Simulation summary

With r2SCAN, we obtain for hexagonal Nb2V3Ge [No. 194] an energy of formation of -0.28 eV per atom.
Calculations on Sm3Ni6Sb5 [Pmmn] with r²SCAN+rVV10, from the Fermi surface yield a mean plasma frequency of 2.83 eV.
Calculations on tetragonal Cd2(CN2)S [No. 115] (wavelength: 248, thickness: 2000, diameter: 50, bias: 3, gap: HSE06, bands: semilocal) with a photodiode's simulation (drift-diffusion, with HSE06's gap and AMSET on r²SCAN's bands) yield a photodiode bandwidth of 1.59 GHz, a quantum efficiency at 248 nm of 100 %, a bandwidth-efficiency product of 1.59 GHz and a saturation current density of 63.0 A/cm².
Calculations on tetragonal V2O(PO4) [No. 141] with r²SCAN+U yield a density of 3.92 g/cm³, an energy above competing phases of -32 meV/atom and a states at Fermi level of 0.06 per eV per atom.
Calculations on hexagonal gallium nitride [No. 185] with r2SCAN yield a volume of 15.6 Å³ per atom. Experimentally, GaN (P63mc) has a volume of 11.52 Å³/atom (diffraction).
Calculations on hexagonal ScW2C3 [No. 187] with anisotropic Eliashberg theory in r²SCAN yield a superconducting temperature by anisotropic Eliashberg theory in r2SCAN of 9.5 K.
With r²SCAN+rVV10, we obtain for orthorhombic K2CdZnP2 [No. 25] (temperature: 300) a lattice thermal conductivity in its best direction at 300 K by the Boltzmann equation in r2SCAN of 2.80 W/(m K), a mean lattice thermal conductivity with one isotope of each element at 300 K by the Boltzmann equation in r2SCAN of 2.15 W/(m K), a share of the heat-carrying phonons' scattering that is by four-phonon collisions at 300 K by the Boltzmann equation in r2SCAN of 18.5 %, a free path beyond which half of the heat is carried at 300 K by the Boltzmann equation in r2SCAN of 18.2 nm, a lattice thermal conductivity along a at 300 K by the Boltzmann equation in r2SCAN of 2.80 W/(m K) and a lattice thermal conductivity along b at 300 K by the Boltzmann equation in r2SCAN of 1.05 W/(m K).
Calculations on trigonal Mg5Ni5Sb [No. 156] with r2SCAN yield an energy of formation of -0.17 eV per atom.